Q: What does hybrid DFT (HSE06) give for tetragonal SrRhGa (P4/nmm)?
A: The lowest optical-branch frequency at the BZ center (negative for an imaginary mode) is 91.82 1/cm.

Task: estimate the DFT (PBEsol) result for La3YSe8 (Cm).
Answer: V/N 27.7 Å^3/atom

Task: estimate the DD-r2SCANH result for zinc-blende magnesium selenide (biaxially strained by +2% in the (110) plane).
Answer: computed band gap 4.20 eV
When unstrained MgSe (zinc blende, F-43m) is measured, the band gap is 4.05 eV (300 K).

Q: What does DFT (r2SCAN) give for rhombohedral In7As3Sb4 (R3m)?
A: The cell parameter a is 4.503 Å, the cell parameter along the c axis is 77.22 Å, the D_calc is 5.567 g/cm³ and the avg. NN distance r_NN is 2.728 Å.

Q: What does DFT (PBEsol) give for monoclinic Cs3KLi2P2 (Pm) (+2.25% [001]/[010] shear strain) (remark: without LO-TO splitting)?
A: The ω_max(Γ) is 507 1/cm.

Task: estimate the DFT (PBEsol) result for LaTaGe (P4/nmm).
Answer: (ρλ)_ab 18.02 10⁻¹⁶ Ω m², ρ_0λ along c 34.74 10⁻¹⁶ Ω m² and Poisson's ratio (Voigt–Reuss–Hill average) 0.357

Task: estimate the LDA (VWN) result for rhombohedral tungsten ditelluride (R3m) (biaxially strained by +1.5% in the (0001) plane).
Answer: computed min. direct gap 0.901 eV

Q: What does DFT (PBEsol) give for monoclinic InAg4Sn (C2/m) (at the lattice parameters of AuAg4Sn)?
A: The lowest optical-branch frequency at the BZ center (negative for an imaginary mode) is 68.25 1/cm.

Q: What does DFT (PBEsol) give for hexagonal YZr3 (P-6m2)?
A: The C13 is 51.53 GPa, the C33 is 147.2 GPa, the C44 is 32.66 GPa, the Drude plasma energy ħω_p averaged over directions is 3.229 eV, the in-plane Drude plasma frequency is 3.402 eV and the Drude plasma frequency for light polarized along c is 2.852 eV.

Task: estimate the hybrid DFT (HSE06) result for hexagonal NaBeAs (P6_3/mmc).
Answer: E_form -0.50 eV/atom

Q: What does SevenNet-0 (machine-learned potential) give for tetragonal AgIn3Sb2Te2 (P-4m2)?
A: The V/N is 36.0 Å^3/atom.

Task: estimate the AM05 result for Mn3Pt (R-3m).
Answer: computed band gap 0.00 eV
Experiment gives Mn3Pt (cubic L1_2, Pm-3m) a band gap of 0 eV (metallic, no gap).